{"compound": "Ti2SeS", "space_group": "Imm2", "system": "(100) surface, 6.6 Å film", "method": "rVV10", "remark": "doubtful: it includes the strain energy of another functional's geometry", "surface energy [J m-2]": 1.51}
{"compound": "Cr2Cl3Br3", "system": "sheet", "method": "PBE", "hole effective mass (harmonic mean over directions) [m₀]": 3.008, "maximum local spin moment [μB]": 2.752}
{"compound": "SnGeSi", "space_group": "Imm2", "system": "(100) surface, 4.1 Å film, hydrogen-capped", "method": "MACE-MPA-0 (machine-learned potential)", "E_surf with the bulk solid and H₂ molecules as reference states [J m-2]": 0.153}
{"compound": "W2Mo2S5Se3", "space_group": "P3m1", "system": "Nb substituting for W (site 1 of 2), 1 in 6", "method": "r2SCAN+rVV10", "remark": "doubtful", "total magnetic moment per cell [μB]": 0.249, "maximum local spin moment [μB]": 0.063}
{"compound": "Cd3SiO5", "space_group": "P4/nmm", "method": "revPBE+D3(BJ)", "computed largest energy gap near the Fermi level [eV]": 1.020, "computed energy of the lowest unoccupied state relative to the highest occupied state [eV]": 1.020}
{"compound": "ZrHf₂Se₆", "system": "substitutional Ta impurity at the Hf site in a sheet, 16.7% Ta substitution", "method": "PBEsol", "vacuum work function [eV]": 5.21}
{"compound": "trigonal Pb₃S₂Se", "space_group": "P-3m1, No. 164", "method": "TPSS", "remark": "doubtful: the gap is so narrow that the bands may be inverted", "electron band mass [m₀]": 0.12}
{"compound": "Heusler Ni₂MnGe", "space_group": "Fm-3m, No. 225", "system": "(110) facet, 4.0 Å thick film", "method": "PBEsol", "mean density of states in a window of roughly ±0.2 eV centred on E_F [states/eV per atom]": 0.680, "electron spin polarization in an energy window around E_F [%]": -8.00, "maximum local spin moment [μB]": 3.704}
{"compound": "monoclinic ordered TiSi₀.₅Ge₀.₅", "space_group": "C2/m, No. 12", "method": "LDA", "mean density of states in a window of roughly ±0.2 eV centred on E_F [states/eV per atom]": 0.543}
{"compound": "TiTaGe2", "space_group": "Amm2", "method": "PET-OMat-S (machine-learned potential)", "remark": "doubtful", "atomic volume [Å³/atom]": 16.7}
{"compound": "monoclinic Bi₄Sb₂Te₉", "space_group": "C2/m, No. 12", "method": "MACE-MPA-0+D3(BJ) (machine-learned potential)", "remark": "without LO-TO splitting", "maximum zone-center phonon frequency (no LO-TO splitting) [cm-1]": 165}
{"compound": "orthorhombic ordered GaP₀.₅As₀.₅", "space_group": "Pmn2₁, No. 31", "system": "(100) facet, 7.9 Å thick film", "method": "HSE06@PBE", "valence band maximum below the vacuum level [eV]": 5.73}
{"compound": "orthorhombic ordered Sn₀.₅Ge₀.₅", "space_group": "Fmmm, No. 69", "method": "LDA", "mean density of states in a window of roughly ±0.2 eV centred on E_F [states/eV per atom]": 0.365, "mean magnitude of the group velocity on the Fermi surface [10⁵ m/s]": 9.396}
{"compound": "rhombohedral Sn₂Li₅", "space_group": "R-3m, No. 166", "system": "neutral vacant Li site (next to 4 Li and 4 Sn), supercell of 28 atoms, under tin-rich conditions", "method": "PBE+D3(BJ)", "remark": "doubtful: it includes the strain energy of another functional's geometry", "defect formation enthalpy ΔH_f [eV]": 0.43}
{"compound": "rhombohedral Al₂CuAg", "space_group": "R3m, No. 160", "method": "PBE", "mean density of states in a window of roughly ±0.4 eV centred on E_F [states/eV per atom]": 0.318}
{"compound": "ordered GaTe₀.₅Se₀.₅", "system": "neutral vacant Te site (site 3 of 3) in a sheet, simulation box of 36 atoms", "method": "SCAN", "remark": "doubtful", "electron affinity (EA) [eV]": 4.21}
{"compound": "trigonal ordered Mg₀.₅Zn₀.₅O", "space_group": "P3m1, No. 156", "method": "r2SCAN0", "computed largest energy gap near the Fermi level [eV]": 4.423, "computed energy of the lowest unoccupied state relative to the highest occupied state [eV]": 4.423, "expt.": "Mg0.5Zn0.5O (alloy): band gap 4.5 eV (film, metastable solid solution)"}
{"compound": "orthorhombic ordered SnS₁.₅Te₀.₅", "space_group": "Imm2, No. 44", "method": "PET-OMAD-S (machine-learned potential)", "atomic volume [Å³/atom]": 25.2}
{"compound": "orthorhombic ordered NiGe₀.₅Si₀.₅", "space_group": "Pmc2₁, No. 26", "method": "RPBE", "atomic volume [Å³/atom]": 13.4}
{"compound": "cubic SrF₂", "system": "(311) facet, 13.9 Å thick film", "method": "LAK", "remark": "doubtful: the cell's symmetry or starting geometry may have kept it from a lower structure", "electron affinity (EA) [eV]": 1.20}
{"compound": "orthorhombic HgCdPCl", "space_group": "Pmm2, No. 25", "method": "rev-vdW-DF2", "unit-cell parameter a [Å]": 4.506, "lattice parameter b [Å]": 4.512, "unit-cell edge length c [Å]": 5.541}
{"compound": "monoclinic TaLaO₄", "space_group": "C2/m, No. 12", "system": "(001) facet, 14.2 Å thick film", "method": "PBE", "surface energy [J m-2]": 0.91}
{"compound": "anatase-type ZrO₂", "space_group": "I4₁/amd, No. 141", "method": "MACE-MPA-0 (machine-learned potential)", "atomic volume [Å³/atom]": 15.0, "expt.": "ZrO2 (P21/c): volume 11.88 Å³/atom (diffraction)"}
{"compound": "2H-CdI₂", "space_group": "P-3m1, No. 164", "system": "isolated sheet, 2-layer-thick film", "method": "PBE+D3(BJ)", "electron affinity (EA) [eV]": 3.89}